C4 Si1 Ti1 W2 (P3m1), +1% (0001) biaxial strain by HSE → volume 12.2 Å³ per atom
B1 In1 P1 Sb1 (P2_1/m) by HSE → lowest optical phonon at the zone centre (negative if imaginary) -185.6 cm⁻¹
Ag2 Al2 Mg1 (C2/m) by r²SCAN → density of states within about 0.2 eV of the Fermi level 0.250 states/eV per atom
Al2 Rh1 Ru3 Ti2 (I-4m2) by PET-MAD-S 1.6 (machine-learned potential) (remark: without LO-TO splitting) → highest zone-center phonon 366 cm⁻¹
ThCr2Si2-type SrCo2Si2 (I4/mmm) by r2SCAN+rVV10 → formation energy -0.48 eV per atom
ordered LuSBr0.5I0.5 (Pmm2) by r2SCAN+D3(BJ) → density 5.725 g/cm³, mean distance to the nearest neighbour 2.719 Å, lattice constant a 3.993 Å, lattice constant b 5.247 Å, lattice constant c 8.595 Å, mean distance from the Lu site to its 6 nearest neighbours 2.729 Å
C2 Ge1 Hf4 Zn1 (P-6m2) by GGA-PBEsol (remark: without LO-TO splitting) → highest zone-center phonon 600 cm⁻¹
RhAsO4 (Cmmm), on the lattice of RhSbO4 by GGA-PBEsol → mean distance to the nearest neighbour 1.979 Å, mean distance from the As site to its 6 nearest neighbours 1.984 Å
GaSiP (R3m) by WC → calculated band gap 0.94 eV
Mo1 Nb1 Se1 Te3 (P3m1), -1.5% (0001) biaxial strain by rVV10 (remark: doubtful: two programs disagree under rVV10) → density of states within about 0.2 eV of the Fermi level 0.589 states/eV per atom
B3 Bi1 P2 (P3m1) by GGA-PBEsol → formation energy 0.20 eV per atom
Be4 Cd1 S1 Se4 (I-4m2) by GGA-PBEsol (remark: doubtful) → hole mass (harmonic mean over directions) 0.469 m_e
Ga3PO7 (R3m) by r2SCAN+D4 → mean electronic relative permittivity 3.203, long-wavelength refractive index (mean over directions) 1.790, birefringence (extraordinary less ordinary index) 0.015
Cu2 Ge1 S2 Se1 (Imm2), -1% (001) biaxial strain by r2SCAN+D3(BJ)-ATM → volume 18.9 Å³ per atom
Ba1 S3 Se1 Sr1 Ti1 (P2_1) by HSE (remark: doubtful: two programs disagree under PBEsol) → lattice constant b 6.945 Å
carbon dioxide (P4_2/mnm), pressure: 6 GPa by SevenNet-0+D3(BJ) (machine-learned potential) → volume 10.5 Å³ per atom; vs measured: CO2 (Pa-3) at ambient pressure: volume 14.82 Å³/atom (150 K, diffraction)